Simulation summary

monoclinic HfO$_{4}$Ti (space group No. 12), C2/m atomic arrangement with 25% mixed pairs; GGA-PBE; formation enthalpy: -3.21 eV/atom; vs observed: HfO4Ti (orthorhombic alpha-PbO2 type, disordered, Pbcn): formation enthalpy = -2034 kJ/mol, or -3.513 eV/atom (powder, 298 K, oxide-melt solution calorimetry with tabulated oxide enthalpies)
MgPbO2 (space group P4mm); DFT-LDA; formation enthalpy: -1.73 eV/atom
orthorhombic Cl$_{3}$I$_{3}$Rb$_{2}$Sr$_{2}$ (space group No. 47); GGA-PBE; formation enthalpy: -1.98 eV/atom
tetragonal CdO$_{2}$Zn (space group No. 115); GGA-PBE; formation enthalpy: -1.26 eV/atom
Mg2Bi (space group P-6m2); SevenNet-l3i5 (machine-learned potential) (remark: doubtful: it relaxed to a cell whose proportions differ from the given one's by over 8%); formation enthalpy: -0.02 eV/atom
HfNbN2 (space group P4/mmm); PET-OMat-S (machine-learned potential); formation enthalpy: -1.37 eV/atom
orthorhombic Ag$_{5}$HfSn$_{2}$ (space group No. 25); MACE-MPA-0 (machine-learned potential); formation enthalpy: -0.03 eV/atom
Ba3Zr2SnO9 (space group P-3m1); GGA-PBE; formation enthalpy: -2.97 eV/atom
Sc4AlN5 (space group I4/mmm); PET-OMAD-S (machine-learned potential); formation enthalpy: -1.89 eV/atom
rhombohedral GaInS$_{3}$ (space group No. 161); GGA-PBE; formation enthalpy: -0.51 eV/atom
HfTiV2O8 (space group Imm2); PW91 (remark: doubtful: it includes the strain energy of another functional's geometry); formation enthalpy: -2.84 eV/atom
trigonal Ba$_{2}$NbSbTe$_{6}$ (space group No. 164); r²SCAN (remark: doubtful: it includes the strain energy of another functional's geometry); formation enthalpy: -0.83 eV/atom
hexagonal AlBP$_{2}$ (space group No. 187); PET-MAD-S 1.6 (machine-learned potential) (remark: doubtful: it includes the strain energy of another functional's geometry); formation enthalpy: 0.35 eV/atom
rhombohedral Al$_{3}$GaMgO$_{8}$Zn (space group No. 160); MACE-MPA-0 (machine-learned potential); formation enthalpy: -2.74 eV/atom
hexagonal S$_{2}$Se$_{2}$TaW (space group No. 187); rev-vdW-DF2; formation enthalpy: -0.88 eV/atom
rhombohedral Cr$_{3}$Li$_{2}$O$_{8}$Te (space group No. 166); GGA-PBEsol; formation enthalpy: -1.85 eV/atom
trigonal STeW (space group No. 164); PBE+D3(BJ); formation enthalpy: -0.45 eV/atom
rhombohedral Co$_{3}$PdSb$_{8}$ (space group No. 148); GGA-PBE; formation enthalpy: -0.14 eV/atom
Bi2SbTe3 (space group P3m1); vdW-DF-C09 (remark: doubtful: it includes the strain energy of another functional's geometry); formation enthalpy: -0.17 eV/atom
orthorhombic CrF$_{10}$Rb$_{2}$V (space group No. 26); PBE+U; formation enthalpy: -3.03 eV/atom
rhombohedral O$_{5}$Sn$_{4}$Zn (space group No. 166); GGA-PBEsol; formation enthalpy: -0.95 eV/atom
tetragonal Pb$_{4}$Se$_{3}$Te (space group No. 99); PET-MAD-S 1.6 (machine-learned potential) (remark: doubtful: it includes the strain energy of another functional's geometry); formation enthalpy: -0.62 eV/atom
monoclinic BiHf$_{2}$Pb$_{2}$Sr$_{2}$ (space group No. 9); PET-OMAD-S (machine-learned potential); formation enthalpy: -0.28 eV/atom
orthorhombic Se$_{2}$SiTi (space group No. 25); PET-MAD-S 1.6 (machine-learned potential) (remark: doubtful: it includes the strain energy of another functional's geometry); formation enthalpy: -0.50 eV/atom
tetragonal S$_{3}$W (space group No. 130); GGA-PBE; formation enthalpy: -0.34 eV/atom
Zr2Si3C4Ge (space group R3m); PET-MAD-S 1.6 (machine-learned potential) (remark: doubtful: it includes the strain energy of another functional's geometry); formation enthalpy: -0.08 eV/atom
trigonal Al$_{2}$C$_{4}$Mo$_{3}$Ti$_{3}$ (space group No. 156); GGA-PBEsol (remark: doubtful: it includes the strain energy of another functional's geometry); formation enthalpy: -0.55 eV/atom
tetragonal HfO$_{6}$Pb$_{2}$Zr (space group No. 107); vdW-DF-cx; formation enthalpy: -2.80 eV/atom
rhombohedral Co$_{3}$Fe$_{2}$Ni$_{3}$ (space group No. 166); RPBE (remark: doubtful: it includes the strain energy of another functional's geometry); formation enthalpy: 0.09 eV/atom
tetragonal BaC$_{12}$La (space group No. 123); rev-vdW-DF2; formation enthalpy: 1.46 eV/atom
cubic AlN (space group No. 216); PET-MAD-S 1.6 (machine-learned potential) (remark: doubtful: it includes the strain energy of another functional's geometry); formation enthalpy: -1.63 eV/atom; vs observed: AlN (P63mc): formation enthalpy = -76.1 kcal/mol, or -1.65 eV/atom (298 K, dissociation pressure)
Cd2CrPO6 (space group Cmcm); PBE+U; formation enthalpy: -1.99 eV/atom